Computed values

Within HSE06, BiCuBr2I2 (space group P2/m) (at 6 GPa) is found to have a calculated band gap of 0.86 eV.
Within PBE, InAlN2 (space group P4/mmm) (on the lattice of GaAlN2) is found to have a calculated band gap of 2.11 eV. Experimentally, Al0.5In0.5N (alloy, wurtzite, P63mc) has an optical gap of 2.56 eV (film, sputtered on sapphire, degenerate n-type 10^20-10^21 cm-3, Burstein-Moss shifted).
Within LDA, nickel telluride (Ni3Te2) (space group P2_1/m) is found to have a calculated band gap of 0.00 eV.
Within HSE06, a sheet of InNbN2Br2 is found to have a calculated band gap of 2.22 eV.
Within WC, intermetallic Cu2Ag5In3 (space group Pm) (at 3 GPa) is found to have a calculated band gap of 0.00 eV.
titanium zirconium tantalum silicide (TiZr2TaSi4) (space group Pmm2) was studied in PBE, where its calculated band gap equals 0.00 eV.
Ba3ZnP2Se (space group P4/mmm) (on the lattice of Ba3ZnP2S) was studied in HSE06@PBE, where its calculated band gap equals 0.88 eV.
Within HSE06@PBE, magnesium zinc oxide (MgZn3O4) (space group Cc) (under biaxial strain of -2% in the (001) plane) is found to have a calculated band gap of 3.16 eV. As measured, MgZn3O4 (alloy, P63mc) has a band gap of 3.83 eV (film, optical absorption).